First-principles data

Within r²SCAN, Ga at the Al position (Ga_{Al}) in TiSi2-type RuAl2 (substitution level 1/32) is found to have a substitution energy E_sub of 0.46 eV.
The (11-20) face of rhombohedral Ti6GaC (R-3) (thickness t = 3.9 Å) was studied in r²SCAN, where its D(E) averaged from about 0.2 eV below to about 0.2 eV above E_F equals 1.062 states/eV per atom.
Neutral interstitial O (O_{i}) in trigonal IrAgCu2Al4 (P3m1) (simulation box of 32 atoms) was studied in HSE, where its D(E) averaged from about 0.4 eV below to about 0.4 eV above E_F equals 0.217 states/eV per atom.
Within r²SCAN, Al substituting for Cd in a sheet of CdI2 (1 in 12) is found to have a calculated largest E_g near the Fermi energy of 2.384 eV and a calculated gap between the highest occupied and lowest unoccupied levels of 0.000 eV.
Within r²SCAN, monoclinic CsUO3Cl (P2_1/m) is found to have a ΔE_f of -2.94 eV/atom.
Within SevenNet-0 (machine-learned potential), trigonal TiNb2Ru3 (P-3m1) is found to have a ΔE_f of -0.39 eV/atom.
Within r²SCAN, Ta at the Nb position (Ta_{Nb}) in tetragonal NbRh (P4/mmm) (substitution level 1/16) is found to have a unit-cell edge length a of 2.856 Å, a lattice parameter c of 3.835 Å, a mean dopant–neighbour distance over the 12 closest atoms of 2.812 Å and a relative change in volume per atom of 0.049 %.
Within HSE, a neutral Mg-on-Zn antisite (Mg_{Zn}) (site 2 of 2) in orthorhombic MgZn2O3 (Pmn2_1) (simulation box of 48 atoms) is found to have a calculated largest E_g near the Fermi energy of 3.062 eV and a calculated gap between the highest occupied and lowest unoccupied levels of 3.062 eV. In experiments on MgZn2O3 (alloy, P63mc), the band gap is 3.99 eV (film, optical transmission).